compound & space group & system & theory & remark & result & measured \\
\hline
ZnY$_3$N & Pmmm, #47 & in the unit cell of MgY$_3$N & r²SCAN+SOC & - & near-Fermi-level density of states (DOS, window half-width ≈ 0.2 eV) 0.657 states/eV per atom & - \\
CuHg$_2$GaTe$_3$S & Cm, #8 & (001) biaxial strain, ε$_∥$ = +3.6%, ε$_⊥$ = 0 & PET-OMAD-S+D3(BJ) (machine-learned potential) & - & lowest ω$_{opt}$(Γ) (< 0 if imaginary) 30.18 cm⁻¹ & - \\
HfTi$_2$S$_5$Se & P3m1, #156 & - & r²SCAN+D3(BJ)+SOC & - & theoretical E$_g$ 0.0 eV & - \\
TiAuZn$_2$ & P4/mmm, #123 & - & DFT (PBEsol) & - & lowest ω$_{opt}$(Γ) (< 0 if imaginary) 96.06 cm⁻¹ & - \\
LiTaIrIn & F$\bar{4}$3m, #216 & - & PET-OMat-S (machine-learned potential) & - & longitudinal wave velocity of the polycrystalline aggregate 4.532 km s⁻¹; polycrystalline transverse sound velocity 2.395 km s⁻¹; θ$_D$ from elastic constants 316.2 K & - \\
SrCuO$_2$ & Cmcm, #63 & biaxially strained by -1% in the (010) plane & WC & doubtful: a missing or small moment may come from starting with too little spin, or none & theoretical E$_g$ 0.0 eV & SrCuO2 (Cmcm): optical gap 1.42 eV (roughly, for light polarised along the Cu–O chains, at 300 K, by optical absorption and photoreflectance, on a single crystal) \\
HgZnPb2As4 & I-4 & - & HSE06 hybrid DFT & doubtful: it includes the strain energy of another functional's geometry & heat of formation 0.0 eV atom⁻¹ & - \\
CeCuOSe & P4/nmm, #129 & - & HSE06 hybrid DFT & - & heat of formation -2.3 eV atom⁻¹ & - \\
zircon-type LuPO4 & I41/amd & -1.5% uniaxial strain along [001] & r²SCAN+D4 & - & strain-induced change in total energy 2.795 meV atom⁻¹; uniaxial stress σ (positive in tension) -5.305 GPa & - \\
wulfenite (PbMoO$_4$) & - & - & PET-OMat-S (machine-learned potential) & - & cell volume per atom 16 Å³/atom & volume 14.90 Å³/atom (diffraction) \\
BC8 Si & - & (001) biaxial strain, ε$_∥$ = -2.4%, ε$_⊥$ = 0 & vdW-DF2 & - & strain-induced change in total energy 14.44 meV atom⁻¹; mean in-plane normal stress in the tension-positive convention -4.998 GPa & - \\
Zr$_4$Cu & I4/mmm, #139 & - & SG4 & - & near-Fermi-level density of states (DOS, window half-width ≈ 0.2 eV) 0.818 states/eV per atom & - \\
In$_3$AuAs$_4$ & I$\bar{4}$2m, #121 & - & DFT (PBEsol) & - & near-Fermi-level density of states (DOS, window half-width ≈ 0.2 eV) 0.505 states/eV per atom; C$_{11}$ 56.50 GPa; C$_{12}$ 63.12 GPa; C$_{13}$ 54.62 GPa; C$_{33}$ 78.05 GPa; C$_{44}$ 17.44 GPa & - \\
zinc-blende SiGe & F-43m & +1.5% shear strain between [001] and [110] & r2SCAN meta-GGA & - & strain-induced change in total energy 1.165 meV atom⁻¹; shear component of the stress tensor 1.166 GPa & - \\
C & Fd-3m & - & HSE06 hybrid DFT & - & theoretical E$_g$ 5.4 eV & band gap 5.47 eV (diamond) \\
LiLa2NbO6 & P21/c & +4.5% shear strain between [001] and [010] & DFT (PBEsol) & - & strain-induced change in total energy 5.242 meV atom⁻¹; shear component of the stress tensor 2.942 GPa & - \\